First-principles data

Compound	Space group	Case	Theory	Result	observed
Nb3Mo3PtAl	Pmm2	-	DFT (PBE)	density of states within about 0.2 eV of the Fermi level 1.109 states/eV per atom	-
TiSi	Cmmm	+1% uniaxial strain along [010]	DFT (PBE)	longest distance from Si to its first shell of neighbours 2.854 Å; mean transverse strain -0.277 %	-
SrMn₂As₂	P3̄m1	-	DFT (PBE)	net moment 0.00 μB per atom	-
KBiO₂	R3̄m	at 5 GPa	r2SCAN meta-GGA	calculated band gap 1.23 eV	-
RbNa₇Mn₂O₆	C2/m	-	r2SCAN meta-GGA	net moment 0.00 μB per atom	-
Ti2CN	P4/mmm	+1% uniaxial strain along [100]	DFT (PBEsol)	volume 9.6 Å³ per atom	-
Pb₂RuNbO₆	P4/mmm	+2% biaxial strain in the (001) plane, other dimensions held	DFT (PBE)	mean distance to the nearest neighbour 2.168 Å; shortest distance from O to its first shell of neighbours 1.966 Å; longest distance from O to its first shell of neighbours 2.067 Å	-
GaAl2BSb4	P3m1	-	SevenNet-0 (machine-learned potential)	bulk modulus 47 GPa	-
Ga5AlAs6	P3m1	-1.2% biaxial strain in the (0001) plane	PW91	hole mass (harmonic mean over directions) 0.117 m_e	-
ZnLa2TiO6	R-3	-	DFT (PBE)	volume 12.6 Å³ per atom	ZnLa2TiO6 (P21/c): volume = 12.33 Å³/atom (diffraction)
SI	Aea2	-	rev-vdW-DF2	calculated smallest direct gap 1.359 eV	-
Cs₅RbBr₆	P2/m	-	WC	calculated band gap 4.47 eV	-
wolframite-type indium vanadate	-	-	PBE0	calculated smallest direct gap 3.716 eV	-
3R-MoSSe	R3m	at 1 GPa	PBE+D3(BJ)	change in volume -1.835 %	-
CoPd₃	P4/mmm	-	WC	net moment 0.70 μB per atom	CoPd3 (phase not stated): saturation moment per atom = 0.84 μB
NaAlTe₂	I4/mcm	-1.5% biaxial strain in the (001) plane	DFT (PBE)	energy relative to the unstrained cell 2.097 meV/atom; mean in-plane stress, positive in tension -0.768 GPa	-